Computed values

compound; space group; method; remark; formation energy per atom [eV/atom]; measured
rhombohedral KTaS3; R3m, #160; PBEsol; -; -1.04; -
cubic CuSe; F-43m, #216; r2SCAN; -; -0.19; CuSe (P63/mmc): formation enthalpy -39.6 kJ/mol (at 298 K, by calorimetry)
Hg6SSe2Te3; P3m1; optB88-vdW; -; -0.14; -
trigonal HfSiCSn; P3m1, #156; LDA; -; 0.36; -
rhombohedral Be3CdS3Se; R3m, #160; PBE+D3; -; -0.81; -
cubic PbTiO3; Pm-3m, #221; PW91; doubtful: it includes the strain energy of another functional's geometry; -2.30; PbTiO3 (P4mm): formation enthalpy -1195 kJ/mol (298 K)
monoclinic ZrTa3Si4; Pm, #6; LDA; -; -0.61; -
B1 SiC; -; MACE-MPA-0 (machine-learned potential); doubtful: it includes the strain energy of another functional's geometry; 0.49; SiC (phase not stated): formation enthalpy -65.3 kJ/mol (298 K, marked uncertain)
rhombohedral PbCd3S4; R3m, #160; PBEsol; -; -0.52; -
tetragonal ordered Cd0.2Zn0.8S; I-4m2, #119; AM05; doubtful: it includes the strain energy of another functional's geometry; -0.70; -
rhombohedral In6AlAs4Sb3; R3m, #160; PET-OMat-S (machine-learned potential); -; -0.17; -
cubic CoNi2; Fm-3m, #225; r2SCAN; doubtful: it includes the strain energy of another functional's geometry; 0.49; -
trigonal Ga3PAsSb; P3m1, #156; PBE; -; -0.25; -
tetragonal HfSiC2; P-4m2, #115; PBEsol; -; 0.02; -
AlTaO4; Cmmm; r2SCAN; -; -3.19; -
rhombohedral GaTaCGe; R3m, #160; PET-OMAD-S (machine-learned potential); -; 0.29; -
triclinic SnGe2Te2Se; P1, #1; r2SCAN+rVV10; doubtful: it includes the strain energy of another functional's geometry; -0.15; -
monoclinic InAl2AsBi2; Cm, #8; r2SCAN; -; -0.17; -
InBAsSb; Pmm2; PW91; doubtful: it includes the strain energy of another functional's geometry; 0.28; -
monoclinic Sc2InBN4; P2/m, #10; PBE; -; -0.82; -
AuCu3-type ThSn3; Pm-3m, #221; optB86b-vdW; -; -0.50; -
Li5AsO; F-43m; PBEsol; -; -0.85; -
trigonal HfSi2Ge3; P3m1, #156; PET-OMat-S (machine-learned potential); -; 0.22; -
hexagonal Ag2In; P6_3/mmc, #194; PBEsol; -; -0.03; -
rhombohedral Zr5C2N3; R-3m, #166; PBEsol; -; -1.57; -
trigonal MgGeN2; P3m1, #156; r2SCAN+D3(BJ); -; -0.55; -
MgTaO3; Pm-3m; SCAN; -; -2.42; -
monoclinic Pb2BiTaS6; C2/m, #12; r2SCAN+rVV10; doubtful: it includes the strain energy of another functional's geometry; -0.73; -
rhombohedral ZrSeTe; R3m, #160; r2SCAN; doubtful: it includes the strain energy of another functional's geometry; -1.16; -
orthorhombic ordered Zr0.25Hf0.75Si; Pmm2, #25; PET-OMat-S (machine-learned potential); doubtful: it relaxed to a cell whose proportions differ from the given one's by over 8%; -0.49; -
CuAl2O4; Fd-3m; PBEsol; -; -2.32; formation enthalpy -1824 kJ/mol (powder, DSC of the reaction with CO)
monoclinic HfTi2Nb3N6; C2/m, #12; PBE; doubtful: it includes the strain energy of another functional's geometry; -1.42; -